DFT results

In the lab, AgNbO3 (Pbcm) shows a volume of 12.15 Å³/atom (292 K, diffraction). Calculations on AgNbO3 [R-3c, No. 167] with GGA-PBEsol yield an atomic volume of 11.9 Å³/atom.